{"formula": "Sc₂O₃ (scandium oxide)", "sg": "C2/m", "xc": "DFT (r2SCAN)", "volume [Å³/atom]": 12, "expt.": "Sc2O3 (Ia-3): volume 11.80 Å³/atom (diffraction)"}
{"formula": "zirconium tin nitride ZrSnN₂", "sg": "R3m", "xc": "r2SCANh", "volume [Å³/atom]": 17}
{"formula": "Ba₇Hg₂Zn₄Hf₄O₂₁", "sg": "I4̄m2", "xc": "DFT (r2SCAN)", "volume [Å³/atom]": 16}
{"formula": "calcium titanium oxide Ca₂Ti₃O₈", "sg": "Cmmm", "xc": "r2SCAN+rVV10", "volume [Å³/atom]": 11}